Simulation summary

[r2SCAN] FeCo2BeSi2 [Cmmm, #65], (010) face: surface energy = 2.07 J/m²
[r²SCAN+U] MnO2 [Pnma]: volume = 10.4 Å³ per atom [expt.: MnO2 (P42/mnm): volume = 9.25 Å³/atom (diffraction)]
[HSE06] sulvanite Cu3NbTe4: theoretical band gap = 1.57 eV
[r2SCAN] BiMg2AlMo6O24 [R3, #146]: bulk modulus = 24 GPa
[LDA against the same structure relaxed again] alpha-titanium monoxide [C2/m, #12], compare: structure: energy in LDA above the lower structure in its try's report = 70 meV per atom
[r2SCAN] MnTi7O16 [P21/m, #11]: net moment = 0.00 μB per atom
[HSE06] Mg2ScAlO5 [Cmcm, #63]: theoretical band gap = 5.65 eV
[PBEsol-1/2] Li2O [Fm-3m]: excess of the least direct gap over the band gap in PBEsol-1/2 = 0.33 eV
[HSE06] Ba3MgNb32O56 [Pm, #6]: theoretical band gap = 0.87 eV
[HSE06] defect chalcopyrite HgGa2S4 [I-4]: theoretical least direct gap = 2.66 eV, theoretical band gap with spin-orbit coupling = 2.63 eV [expt.: smallest direct gap = 2.84 eV (thiogallate, 300 K, optical), band gap = 2.84 eV (defect chalcopyrite, 298 K)]
[the study of doping limits (r²SCAN+rVV10, against HSE06's band edges)] Ga4SbP3 [P63mc]: p-type doping limit above the valence-band top = -0.95 eV, n-type doping limit below the conduction-band bottom = -0.37 eV
[r2SCAN] CaDyScO4 [Pnma, #62]: energy of formation = -3.68 eV per atom